DFT results

Formula  Space group  Case  lab value  Functional  Remark  Result
BaIn2Te2Se2  Cccm  -  -  HSE06  -  theoretical direct gap Eg^dir 2.44 eV; theoretical band gap including spin-orbit coupling 2.16 eV
normal spinel Mg2TiO4  Fd-3m  spin polarization neglected  -  r2SCAN  -  theoretical direct gap Eg^dir 5.00 eV
Pb2UO5  P21/c  -  -  HSE06  -  theoretical direct gap Eg^dir 3.01 eV; theoretical band gap including spin-orbit coupling 2.79 eV
CaSiF6  Fm-3m  -  -  HSE06  -  theoretical direct gap Eg^dir 9.72 eV
AlGeTe  R-3m  -  -  HSE06  -  theoretical direct gap Eg^dir 1.20 eV; theoretical band gap including spin-orbit coupling 1.13 eV
BSe  C2/m  -  -  HSE06+D3  -  theoretical direct gap Eg^dir 2.98 eV; theoretical band gap including spin-orbit coupling 2.87 eV; mass density 4.73 g/cc; energy relative to competing phases -85 meV atom⁻¹
Y2CS  R-3m  -  -  HSE06  -  theoretical direct gap Eg^dir 0.74 eV; theoretical band gap including spin-orbit coupling 0.42 eV
ZrS2  P-3m1  -  band gap 1.68 eV (1T), density 3.82 g/cm³ (pycnometry)  HSE06+D3  -  theoretical direct gap Eg^dir 2.21 eV; theoretical band gap including spin-orbit coupling 1.37 eV; mass density 4.02 g/cc; energy relative to competing phases -47 meV atom⁻¹
BaMgF4  Cmcm  -  BaMgF4 (Cmc21): optical gap 9.5 eV (absorption onset from transmission and excitation spectra)  HSE06  -  theoretical direct gap Eg^dir 9.44 eV
Ba5Hf4S13  I4/mmm  -  -  HSE06  -  theoretical direct gap Eg^dir 1.77 eV; theoretical band gap including spin-orbit coupling 1.38 eV
HfGeO4  I41/a  -  -  HSE06  -  theoretical direct gap Eg^dir 6.40 eV
InAsS3  Cmc21  -  -  HSE06  -  theoretical direct gap Eg^dir 2.06 eV; theoretical band gap including spin-orbit coupling 1.49 eV
Y6WO12  R-3  -  -  HSE06  -  theoretical direct gap Eg^dir 4.63 eV; theoretical band gap including spin-orbit coupling 4.47 eV
Ba2HoTaO6  I4/m  -  -  HSE06  4f levels left out  theoretical direct gap Eg^dir 5.06 eV
Ge3As2Te6  R-3m  -  -  HSE06  -  theoretical direct gap Eg^dir 0.54 eV
BaAg2SiS4  I222  -  BaAg2SiS4 (I-42m): band gap 2.32 eV (powder, diffuse reflectance); BaAg2SiS4 (I-42m): smallest direct gap 2.7 eV (powder, diffuse reflectance)  HSE06  -  theoretical direct gap Eg^dir 2.28 eV; theoretical band gap including spin-orbit coupling 1.95 eV
AgZnInSe3  I-42d  -  -  HSE06  -  theoretical direct gap Eg^dir 1.27 eV
SrAlSiN3  P21  -  -  HSE06  -  theoretical direct gap Eg^dir 4.76 eV; theoretical band gap including spin-orbit coupling 4.60 eV
Y4AuO4(PO4)3  P1  -  -  HSE06  -  theoretical direct gap Eg^dir 2.28 eV
TaNbO4  I41  -  -  HSE06  -  theoretical direct gap Eg^dir 1.50 eV
Sr4Se3S  R-3m  -  -  HSE06  -  theoretical direct gap Eg^dir 3.70 eV; theoretical band gap including spin-orbit coupling 2.96 eV
Sc11Nb3O24  P1  -  -  HSE06  -  theoretical direct gap Eg^dir 4.84 eV; theoretical band gap including spin-orbit coupling 4.80 eV
InAlO3  P63/mmc  -  -  HSEsol  -  theoretical direct gap Eg^dir 4.51 eV; mass density 5.94 g/cc; energy relative to competing phases 38 meV atom⁻¹
PbGaO(BO3)  Pnma  -  -  HSE06  -  theoretical direct gap Eg^dir 4.59 eV; theoretical band gap including spin-orbit coupling 4.30 eV; mass density 6.69 g/cc; energy relative to competing phases -16 meV atom⁻¹
aluminate sodalite Sr4Al6O12S  -  -  -  HSE06  -  theoretical direct gap Eg^dir 4.45 eV
MgZnGe2P4  I-4  -  -  HSE06  -  theoretical direct gap Eg^dir 2.09 eV; theoretical band gap including spin-orbit coupling 2.02 eV; mass density 3.53 g/cc; energy relative to competing phases 13 meV atom⁻¹
trirutile Cr2TeO6  -  -  -  HSE06  -  theoretical direct gap Eg^dir 3.47 eV; theoretical band gap including spin-orbit coupling 3.48 eV
Ba2Sn3S8  C2/m  -  -  HSE06  -  theoretical direct gap Eg^dir 2.16 eV; theoretical band gap including spin-orbit coupling 1.91 eV
In5As3S3  Cm  -  -  HSE06  -  theoretical direct gap Eg^dir 1.44 eV; theoretical band gap including spin-orbit coupling 1.39 eV
Cd2GeSiAs4  I-4  -  -  HSE06  -  theoretical direct gap Eg^dir 1.01 eV; theoretical band gap including spin-orbit coupling 0.96 eV
orthorhombic ZnGeN2  Pna21  -  band gap 3.2 eV, band gap 3.4 eV (direct)  r2SCANh  -  theoretical direct gap Eg^dir 3.13 eV; theoretical band gap including spin-orbit coupling 3.13 eV; mass density 6.12 g/cc
La3Re2O9  P-1  -  -  r2SCAN+rVV10  -  theoretical direct gap Eg^dir 0.51 eV; theoretical band gap including spin-orbit coupling 0.42 eV